When CoI2 (P-3m1) is measured, a = 3.968, c = 6.663 Å (CdI2 type). According to revTPSS, alpha-CoI2 (P-3m1) (remark: it relaxed far from the starting structure) has a length of lattice vector a of 4.004 Å and a lattice parameter c of 8.315 Å.
As measured, SrPbO3 (Pnma) has a = 5.951 Å (powder X-ray diffraction, on the paper's own axes). At the r²SCAN level, orthorhombic SrPbO3 (Pnma) shows a length of lattice vector a of 6.026 Å, a unit-cell edge length b of 8.366 Å and a lattice parameter c of 5.884 Å.
In the lab, RuS2 (Pa-3) shows a = 5.57 Å (C2 (pyrite type)). At the vdW-DF2 level, pyrite-type RuS2 (Pa-3) shows a length of lattice vector a of 5.846 Å.
As measured, K2ReH9 (P-62m) has a = 9.61, c = 5.51 Å (single crystal, X-ray diffraction). According to PBE+D3, K2ReH9 (P-62m) has a length of lattice vector a of 9.410 Å and a lattice parameter c of 5.453 Å.
At the r²SCAN+D4 level, KH3Se2O6 (#60) shows a length of lattice vector a of 15.984 Å, a unit-cell edge length b of 6.135 Å and a lattice parameter c of 6.282 Å.
In the lab, V4O7 (P-1) shows a = 5.504 Å (four-circle X-ray diffraction, on the paper's own axes). According to GGA-PBEsol, V4O7 (P-1) has a length of lattice vector a of 5.483 Å, a unit-cell edge length b of 6.726 Å, a lattice parameter c of 6.977 Å, an α of 64.32 °, a lattice angle β of 70.53 ° and a unit-cell parameter γ of 75.02 °.
In the lab, Fe3Pt (Pm-3m) shows a = 3.727 Å (Cu3Au type (L1_2)). At the HSEsol level, L12 Fe3Pt (#221) shows a length of lattice vector a of 3.740 Å.
Experiment gives GaNb4S8 (F-43m) a = 10.02 Å (X-ray diffraction). According to r²SCAN+rVV10, lacunar spinel GaNb4S8 has a length of lattice vector a of 9.988 Å.
In the lab, V (Im-3m) shows a = 3.02 Å (cubic). At the SCAN level, bcc V shows a length of lattice vector a of 2.974 Å.
Experimentally, BaTiSi3O9 (P-6c2) has a = 6.61, c = 9.72 Å (benitoite). According to r²SCAN0, benitoite (BaTiSi3O9) has a length of lattice vector a of 6.620 Å and a lattice parameter c of 9.736 Å.
As measured, K3B6O10Br (R3m) has a = 10.125, c = 8.869 Å (296 K, diffraction). According to optB86b-vdW, K3B6O10Br (#160) has a length of lattice vector a of 10.148 Å and a lattice parameter c of 8.803 Å.
According to revTPSS, inverse spinel CoGa2O4 (#74) has a length of lattice vector a of 5.793 Å, a unit-cell edge length b of 5.982 Å and a lattice parameter c of 8.410 Å.
As measured, Sr3Cu2Sc2O5S2 (I4/mmm) has a = 4.076, c = 25.985 Å (diffraction). According to B3LYP, Sr3Cu2Sc2O5S2 (#139) has a length of lattice vector a of 4.104 Å and a lattice parameter c of 26.568 Å.
In experiments on Li2O (Fm-3m), a = 4.628 Å (antifluorite). At the HSE level, Li2O (#225) shows a length of lattice vector a of 4.569 Å.
Experimentally, BaAg2SnS4 (I222) has a = 6.854, b = 7.127, c = 8.117 Å (diffraction, on the paper's own axes). At the DFT-LDA level, BaAg2SnS4 (#23) shows a length of lattice vector a of 6.714 Å, a unit-cell edge length b of 6.969 Å and a lattice parameter c of 7.962 Å.
Experiment gives K2O2 (Cmce) a = 6.736, b = 7.001, c = 6.479 Å (diffraction, on the paper's own axes). At the MS2 level, K2O2 (#64) shows a length of lattice vector a of 6.716 Å, a unit-cell edge length b of 6.987 Å and a lattice parameter c of 6.453 Å.
In experiments on BaHgSe2 (Pmc21), a = 4.358, b = 14.881, c = 7.59 Å (153 K, diffraction, on the paper's own axes). At the SCAN level, BaHgSe2 (#26) shows a length of lattice vector a of 4.402 Å, a unit-cell edge length b of 14.989 Å and a lattice parameter c of 7.656 Å.
Measurements on HoVO4 (I41/amd) find a = 7.123, c = 6.289 Å (zircon, powder XRD). According to revTPSS, zircon-type HoVO4 has a length of lattice vector a of 7.123 Å and a lattice parameter c of 6.258 Å.
As measured, HfCo2 (Fd-3m) has a = 6.896 Å (C15, 298 K). At the rVV10 level, C15 HfCo2 (#227) shows a length of lattice vector a of 6.893 Å.
According to HSEsol, Ti3O5(OH)2 (C2/m) has a length of lattice vector a of 15.983 Å, a unit-cell edge length b of 3.709 Å, a lattice parameter c of 9.307 Å and a lattice angle β of 99.56 °.
Experiment gives ZnTe (F-43m) a = 6.101 Å (zincblende, 298 K). According to rVV10, zincblende ZnTe has a length of lattice vector a of 6.205 Å.
According to PBE+D3, Pt2B (P63/mmc) has a length of lattice vector a of 2.904 Å and a lattice parameter c of 10.348 Å.
In the lab, CdSnP2 (I-42d) shows a = 5.902, c = 11.514 Å (chalcopyrite). At the optB88-vdW level, chalcopyrite CdSnP2 (#122) shows a length of lattice vector a of 5.970 Å and a lattice parameter c of 11.704 Å.
According to MS2, orthorhombic LiBH4 has a length of lattice vector a of 7.110 Å, a unit-cell edge length b of 4.364 Å and a lattice parameter c of 6.517 Å.
Measurements on SrCN2 (R-3m) find a = 3.973, c = 15.028 Å (293 K, diffraction). According to vdW-DF-cx, beta-SrCN2 has a length of lattice vector a of 3.945 Å and a lattice parameter c of 15.121 Å.
Measurements on MgWO4 (P2/c) find a = 4.689, b = 5.675, c = 4.928 Å (wolframite, powder x-ray diffraction, on the paper's own axes). According to revPBE, wolframite-type MgWO4 (P2/c) has a length of lattice vector a of 4.778 Å, a unit-cell edge length b of 5.812 Å, a lattice parameter c of 5.000 Å and a lattice angle β of 90.78 °.
Measurements on GdIr2 (Fd-3m) find a = 7.55 Å (C15 Cu2Mg type). At the r²SCAN level, C15 GdIr2 shows a length of lattice vector a of 7.580 Å.
At the r²SCAN+D3 level, LaRh (#63) shows a length of lattice vector a of 3.948 Å, a unit-cell edge length b of 11.366 Å and a lattice parameter c of 4.120 Å.
Measurements on NaAsSe2 (Pbca) find a = 5.83, b = 24.27, c = 11.82 Å (diffraction, on the paper's own axes). According to revPBE, NaAsSe2 (Pbca) has a length of lattice vector a of 6.031 Å, a unit-cell edge length b of 26.074 Å and a lattice parameter c of 12.484 Å.
As measured, V3Si (Pm-3n) has a = 4.726 Å (Cr3Si type, annealed). According to HSE, A15 V3Si (#223) has a length of lattice vector a of 4.659 Å.
At the optB88-vdW level, LaSbS2Br2 (P21/c) shows a length of lattice vector a of 8.813 Å, a unit-cell edge length b of 9.269 Å, a lattice parameter c of 17.256 Å and a lattice angle β of 104.48 °.
As measured, BaFe2Se3 (Pnma) has a = 11.932, b = 5.437, c = 9.165 Å (300 K, neutron powder diffraction, on the paper's own axes). According to MS2, BaFe2Se3 (#62) has a length of lattice vector a of 12.078 Å, a unit-cell edge length b of 5.313 Å and a lattice parameter c of 9.319 Å.